First-principles data

orthorhombic AcGaN₂ (P2₁2₁2₁) was studied in DFT-r2SCAN, where its bulk modulus B0 equals 134 GPa. Within DFT-r2SCAN, Y5Ru2O12 (C2/m) is found to have a bulk modulus B0 of 167 GPa. trigonal Cu₂CoAlO₄ (P3̄m1) was studied in DFT-r2SCAN, where its bulk modulus B0 equals 197 GPa. HgCdZn (C2/c) was studied in r2SCAN+rVV10, where its bulk modulus B0 equals 54 GPa. Within DFT-r2SCAN, Y2GaP (Cmcm) is found to have a bulk modulus B0 of 79 GPa. gamma-Ca2SiO4 (Pnma) was studied in DFT-r2SCAN, where its bulk modulus B0 equals 99 GPa. Experiment gives Ca2SiO4 (P21/c) a bulk modulus of 103 GPa (powder). tetragonal Cu₂BeSnTe₄ (I4̄) was studied in r2SCAN+rVV10, where its bulk modulus B0 equals 57 GPa. monoclinic Ti₄Be₅Si₃ (Pm) was studied in DFT-r2SCAN, where its bulk modulus B0 equals 146 GPa. triclinic Hg₂WO₅ (P1) was studied in DFT-r2SCAN, where its bulk modulus B0 equals 23 GPa. tetragonal PdIBr (P4₂/n) was studied in DFT-r2SCAN, where its bulk modulus B0 equals 9 GPa. rhombohedral La₃Pd₄ (R3̄) was studied in DFT-r2SCAN, where its bulk modulus B0 equals 77 GPa. Within DFT-r2SCAN, monoclinic Pt₅Si₃ (C2/m) is found to have a bulk modulus B0 of 163 GPa.